## NiCl2, sheet, +1.2% biaxial strain in its plane
PBE results
magnetic moment: 0.67 μB per atom

## MoZr2Se6 [C2/m]
rVV10 results
remark: not the ground state
magnetic moment: 0.16 μB per atom

## bcc Fe [Im-3m]
r2SCAN results
magnetic moment: 2.62 μB per atom
expt.: saturation moment per atom = 2.22 μB (ground state)

## CoAg2Cu [Pmm2], external pressure of 12 GPa
LDA results
magnetic moment: 0.40 μB per atom

## Co7Cu3 [Amm2], uniaxial [010] strain of +2%, laterally clamped
PBEsol results
magnetic moment: 1.11 μB per atom

## MnVAs2 [P-3m1]
r2SCAN results
magnetic moment: 1.17 μB per atom

## Mn3SSe2 [C2/m]
LDA results
magnetic moment: 0.00 μB per atom

## GeReSe4 [P3m1], at 1.5 GPa
rev-vdW-DF2 results
magnetic moment: 0.11 μB per atom

## CoCu [P4/nmm]
PBEsol results
magnetic moment: 0.72 μB per atom

## Fe3Co3Pt2 [Pmmm]
WC results
magnetic moment: 1.70 μB per atom

## Ba2MnNiO6 [P4/mmm]
PBEsol results
magnetic moment: 0.40 μB per atom

## CoMnAs2 [Pmn21]
PBEsol results
magnetic moment: 0.29 μB per atom

## BiVO3 [R3m]
PBEsol results
magnetic moment: 0.39 μB per atom

## Zn2V3FeO8 [C2/m]
PBE+U results
magnetic moment: 0.21 μB per atom

## cubic PbVO3 [Pm-3m], FM
r2SCAN results
magnetic moment: 0.20 μB per atom

## Fe5Co4Ni [P4/mmm]
PBE results
magnetic moment: 2.17 μB per atom
expt.: Fe5Co4Ni (alloy, Im-3m): saturation moment per atom = 2.126 μB (300 K, VSM saturation at room temperature)

## Co3PdNi3 [R3]
revPBE results
magnetic moment: 1.08 μB per atom

## Rb2MnTe2 [Ibam], under +3% shear between [001] and [100]
PBEsol results
magnetic moment: 1.00 μB per atom

## Mn6CdO8 [Fm-3m]
PBE+U results
magnetic moment: 1.73 μB per atom

## LaCrO3 [R-3c]
PBE results
remark: not the ground state
magnetic moment: 0.60 μB per atom

## SrBeTiPb2 [P4/nmm], -1.5% biaxial strain in the (001) plane
MS2 results
remark: doubtful
magnetic moment: 0.36 μB per atom

## D03-ordered Fe3Al
LDA results
magnetic moment: 1.33 μB per atom
expt.: saturation moment per atom = 1.3 μB

## cubic Rb2MnF6, +1.6% isotropic strain within the (111) plane
r2SCAN results
magnetic moment: 0.33 μB per atom

## TiF3, freestanding sheet
WC results
magnetic moment: 0.25 μB per atom

## MnBiTe3 [C2/m], under +4.5% shear between [001] and [010]
LDA results
magnetic moment: 0.00 μB per atom

## Ni
r²SCAN+rVV10 results
magnetic moment: 0.72 μB per atom
expt.: saturation moment per atom = 0.6 μB (bulk)

## K2OsCl3Br3 [Fmm2]
HSE06 results
magnetic moment: 0.22 μB per atom

## Mn3GaN [Pm-3m], (111)-layered antiferromagnetic order
PBEsol results
magnetic moment: 0.00 μB per atom

## RbK2Fe3F9 [P63/mmc]
r2SCAN results
magnetic moment: 0.54 μB per atom

## Cs2IrCl3I3 [R3m]
r2SCAN results
magnetic moment: 0.11 μB per atom

## MnS [R-3m], -1.2% isotropic strain within the (0001) plane
LDA results
magnetic moment: 0.00 μB per atom

## Ta2Co3Ga [P63/mmc]
PBE results
magnetic moment: 0.00 μB per atom